Computed values

monoclinic GaAlO3 (C2/m) (temperature: 300, grain: 20) was studied in Boltzmann equation in PET-MAD, on a structure that the potential relaxed and DFT didn't, where its off-diagonal fraction κOD/κL at 300 K (phonon Boltzmann transport, MLFF) equals 1.26 %, its MLIP-BTE ratio of four-phonon to total scattering for heat-conducting modes at T = 300 K equals 3.2 %, its mean free path above which phonons carry half of the heat at 300 K (Boltzmann transport, machine-learned potential) equals 62.3 nm, its lattice thermal conductivity along the a axis at 300 K from the Boltzmann transport equation with a machine learning interatomic potential equals 18.36 W/m·K, its lattice contribution to the thermal conductivity along b at 300 K (Boltzmann transport, ML interatomic potential) equals 33.75 W/m·K and its c-axis phonon thermal conductivity κph at T = 300 K (Boltzmann transport equation, MLFF) equals 22.14 W/m·K.

cubic CaHgSi (F-43m) (temperature: 300) was studied in Boltzmann equation in PET-MAD, on a structure that the potential relaxed and DFT didn't, where its off-diagonal fraction κOD/κL at 300 K (phonon Boltzmann transport, MLFF) equals 8.42 %, its MLIP-BTE ratio of four-phonon to total scattering for heat-conducting modes at T = 300 K equals 53.7 %, its mean free path above which phonons carry half of the heat at 300 K (Boltzmann transport, machine-learned potential) equals 4.9 nm, its lattice thermal conductivity along the a axis at 300 K from the Boltzmann transport equation with a machine learning interatomic potential equals 0.95 W/m·K, its lattice contribution to the thermal conductivity along b at 300 K (Boltzmann transport, ML interatomic potential) equals 0.95 W/m·K and its c-axis phonon thermal conductivity κph at T = 300 K (Boltzmann transport equation, MLFF) equals 0.95 W/m·K.

tetragonal calcium perrhenate (CaRe2O8) (I-4) (temperature: 300) was studied in Boltzmann equation in PET-MAD, on a structure that the potential relaxed and DFT didn't, where its off-diagonal fraction κOD/κL at 300 K (phonon Boltzmann transport, MLFF) equals 19.23 %, its MLIP-BTE ratio of four-phonon to total scattering for heat-conducting modes at T = 300 K equals 12.3 %, its mean free path above which phonons carry half of the heat at 300 K (Boltzmann transport, machine-learned potential) equals 10.8 nm, its lattice thermal conductivity along the a axis at 300 K from the Boltzmann transport equation with a machine learning interatomic potential equals 1.15 W/m·K, its lattice contribution to the thermal conductivity along b at 300 K (Boltzmann transport, ML interatomic potential) equals 1.15 W/m·K and its c-axis phonon thermal conductivity κph at T = 300 K (Boltzmann transport equation, MLFF) equals 1.23 W/m·K.

Within Boltzmann equation in PET-MAD, on a structure that the potential relaxed and DFT didn't, anatase-type tin dioxide (I41/amd) (temperature: 300) is found to have an off-diagonal fraction κOD/κL at 300 K (phonon Boltzmann transport, MLFF) of 1.27 %, a MLIP-BTE ratio of four-phonon to total scattering for heat-conducting modes at T = 300 K of 6.6 %, a mean free path above which phonons carry half of the heat at 300 K (Boltzmann transport, machine-learned potential) of 51.2 nm, a lattice thermal conductivity along the a axis at 300 K from the Boltzmann transport equation with a machine learning interatomic potential of 24.99 W/m·K, a lattice contribution to the thermal conductivity along b at 300 K (Boltzmann transport, ML interatomic potential) of 24.99 W/m·K and a c-axis phonon thermal conductivity κph at T = 300 K (Boltzmann transport equation, MLFF) of 19.38 W/m·K. Experiment gives SnO2 (P42/mnm) a thermal conductivity of 98 W/(m K) (along c, 300 K). Experiment gives SnO2 (rutile, P42/mnm) a thermal conductivity of 55 W/(m K) (in the basal plane).

Within Boltzmann equation in PET-MAD, on a structure that the potential relaxed and DFT didn't, orthorhombic LiZnGeO2N (C222) (temperature: 300) is found to have an off-diagonal fraction κOD/κL at 300 K (phonon Boltzmann transport, MLFF) of 0.77 %, a MLIP-BTE ratio of four-phonon to total scattering for heat-conducting modes at T = 300 K of 3.4 %, a mean free path above which phonons carry half of the heat at 300 K (Boltzmann transport, machine-learned potential) of 106.3 nm, a lattice thermal conductivity along the a axis at 300 K from the Boltzmann transport equation with a machine learning interatomic potential of 32.38 W/m·K, a lattice contribution to the thermal conductivity along b at 300 K (Boltzmann transport, ML interatomic potential) of 10.85 W/m·K and a c-axis phonon thermal conductivity κph at T = 300 K (Boltzmann transport equation, MLFF) of 30.90 W/m·K.

Within Boltzmann equation in PET-MAD, on a structure that the potential relaxed and DFT didn't, monoclinic YCo3O6 (C2/m) (temperature: 300) is found to have an off-diagonal fraction κOD/κL at 300 K (phonon Boltzmann transport, MLFF) of 0.88 %, a MLIP-BTE ratio of four-phonon to total scattering for heat-conducting modes at T = 300 K of 4.2 %, a mean free path above which phonons carry half of the heat at 300 K (Boltzmann transport, machine-learned potential) of 29.4 nm, a lattice thermal conductivity along the a axis at 300 K from the Boltzmann transport equation with a machine learning interatomic potential of 38.98 W/m·K, a lattice contribution to the thermal conductivity along b at 300 K (Boltzmann transport, ML interatomic potential) of 30.64 W/m·K and a c-axis phonon thermal conductivity κph at T = 300 K (Boltzmann transport equation, MLFF) of 14.57 W/m·K.

Within Boltzmann equation in PET-MAD, on a structure that the potential relaxed and DFT didn't, orthorhombic zinc germanium nitride (ZnGeN2) (Pna21) (temperature: 300) is found to have an off-diagonal fraction κOD/κL at 300 K (phonon Boltzmann transport, MLFF) of 0.37 %, a MLIP-BTE ratio of four-phonon to total scattering for heat-conducting modes at T = 300 K of 3.7 %, a mean free path above which phonons carry half of the heat at 300 K (Boltzmann transport, machine-learned potential) of 453.9 nm, a lattice thermal conductivity along the a axis at 300 K from the Boltzmann transport equation with a machine learning interatomic potential of 67.72 W/m·K, a lattice contribution to the thermal conductivity along b at 300 K (Boltzmann transport, ML interatomic potential) of 63.80 W/m·K and a c-axis phonon thermal conductivity κph at T = 300 K (Boltzmann transport equation, MLFF) of 70.44 W/m·K.

Within Boltzmann equation in PET-MAD, on a structure that the potential relaxed and DFT didn't, orthorhombic AgGe2As3 (Cmc21) (temperature: 300) is found to have an off-diagonal fraction κOD/κL at 300 K (phonon Boltzmann transport, MLFF) of 2.57 %, a MLIP-BTE ratio of four-phonon to total scattering for heat-conducting modes at T = 300 K of 12.8 %, a mean free path above which phonons carry half of the heat at 300 K (Boltzmann transport, machine-learned potential) of 78.6 nm, a lattice thermal conductivity along the a axis at 300 K from the Boltzmann transport equation with a machine learning interatomic potential of 3.90 W/m·K, a lattice contribution to the thermal conductivity along b at 300 K (Boltzmann transport, ML interatomic potential) of 3.95 W/m·K and a c-axis phonon thermal conductivity κph at T = 300 K (Boltzmann transport equation, MLFF) of 4.58 W/m·K.